HfN₅Nb₂Ta₂ (space group I4mm, No. 107) by MACE-MPA-0 (machine-learned potential) -> formation enthalpy -1.16 eV atom⁻¹
M'-YTaO4 (space group P2/c) by DFT-PBEsol -> reciprocal of the direction-averaged inverse hole effective mass 1.832 mₑ
GaIn₃N₃Sb (space group Pmm2, No. 25) by MACE-MPA-0 (machine-learned potential) (remark: without LO-TO splitting) -> highest-frequency Γ mode without LO–TO splitting 518 cm^-1
InGa3AlN5 (space group Cm), +2% uniaxial strain along [100] by SevenNet-l3i5+D3(BJ) (machine-learned potential) -> volume per atom 12.2 Å³/atom
O₄SnZr (space group Pnc2, No. 30) by DFT-PBE -> formation enthalpy -2.51 eV atom⁻¹
Ga2SeS, sheet by DFT-r2SCAN (remark: doubtful) -> CBM depth below vacuum 3.51 eV
ordered Ba₀.₅Sr₀.₅TiO₃ (space group Cm, No. 8), biaxial ε∥ = -3%, (001) plane by rigid-ion Morse (force field) (remark: doubtful) -> elastic strain energy 17.97 meV per atom, direction-averaged in-plane stress σip (positive for tension) -8.122 GPa
ordered AlSe₀.₅S₀.₅ (space group P3m1, No. 156), ordered, space group P3m1, 33% unlike pairs by r2SCAN+D3(BJ) -> energy difference ΔE with respect to the P-6m2 arrangement having 33% dissimilar-atom pairs 0.165 meV per atom
PbSSeSn, 2D form by PET-MAD-S 1.6 (machine-learned potential) (remark: without LO-TO splitting) -> highest-frequency Γ mode without LO–TO splitting 269 cm^-1
ordered Cd₀.₅Hg₀.₅Se₀.₅Te₀.₅ (space group P3m1, No. 156), biaxial ε∥ = -1%, (0001) plane by Stillinger-Weber (force field) -> elastic strain energy 1.673 meV per atom, direction-averaged in-plane stress σip (positive for tension) -0.866 GPa
MnCoNi2 (space group Pmmm), +0.5% uniaxial strain along [001] by CHGNet 0.3.0 (machine-learned potential) -> elastic strain energy 0.150 meV per atom, uniaxial normal stress (compression negative) 0.859 GPa
ordered W₀.₅Mo₀.₅Se₂ (space group P-6m2, No. 187), biaxial ε∥ = +2.4%, (0001) plane by PBE0@PBE (remark: doubtful: the step to a band edge, which was taken from another method's bands, may not hold here) -> calculated E_gap 1.83 eV [experimental value: W0.5Mo0.5Se2 (monolayer, P63/mmc): optical gap 1.65 eV (monolayer, 12 K, photoluminescence)]
Ge₃Ni₃PtSi (space group Pm, No. 6), biaxial ε∥ = +0.8%, (001) plane by DFT-PBEsol -> volume per atom 13.7 Å³/atom
O₃PbSi (space group Cmcm, No. 63) by r2SCAN+rVV10 -> Debye temperature from elastic constants 452.9 K
AlO₃Y (space group C2/m, No. 12) by DFT-PBEsol -> calculated E_gap 3.94 eV
HfTiS4 (space group P21/m) by LDA (VWN) -> calculated E_gap 0.44 eV
PtRu₃ (space group Pm-3m, No. 221), constrained to the Fe₃Pt lattice by DFT (LDA) -> DOS within ~0.2 eV of EF 0.824 states/eV per atom, Fermi velocity averaged over the Fermi surface 6.928 10⁵ m/s
SiC (space group R-3m) by DFT (LDA) -> calculated E_gap 0.31 eV [experimental value: SiC (6H): band gap 3.02 eV (below 5 K)]
alpha-N₄Si₃, uniaxial strain ∥ [11-20]: -2.4% by PET-OMat-S (machine-learned potential) -> elastic strain energy 6.443 meV per atom, uniaxial normal stress (compression negative) -8.108 GPa
wurtzite InP (space group P63mc) by DFT-r2SCAN -> elastic modulus C13 35.60 GPa, elastic modulus C33 136.3 GPa, elastic modulus C44 28.47 GPa, νH 0.284, Vickers hardness (empirical model) 5.171 GPa, aggregate compressional wave velocity VP 4.912 km s⁻¹ [experimental value: InP (F-43m): Poisson's ratio 0.36, microindentation hardness 4.1 GPa; InP (zincblende, F-43m): longitudinal speed of sound 5.13 km/s (300 K)]
FeSi-type RuSi by DFT-PBE -> νH 0.284, aggregate compressional wave velocity VP 6.712 km s⁻¹, polycrystalline transverse sound velocity 3.684 km s⁻¹, Debye temperature from elastic constants 515.1 K
h-O₃W (space group P6/mmm, No. 191) by DFT-r2SCAN (remark: doubtful: it includes the strain energy of another functional's geometry) -> formation enthalpy -2.22 eV atom⁻¹ [experimental value: O3W (P21/c): formation enthalpy -842.9 kJ/mol]
LaRhSi3 (space group I4mm) by DFT-PBE -> out-of-plane (c-axis) ρλ product 19.33 10⁻¹⁶ Ω m²
ordered Mg₀.₅Cd₀.₅Te (space group P3m1, No. 156) by DFT-PBEsol -> isotropic shear modulus μ (Hill approximation) 11.79 GPa, E_VRH 32.22 GPa, elastic modulus C11 57.41 GPa, elastic modulus C12 34.68 GPa, elastic modulus C13 28.75 GPa